Simulation summary

GaAl₂N₃ (No. 164), (112̄0) facet, 5.8 Å thick film; r²SCAN; computed band-gap energy 0.56 eV; vs experiment: GaAl2N3 (alloy, P63mc): band gap = 4.87 eV (film, optical transmittance and reflectance)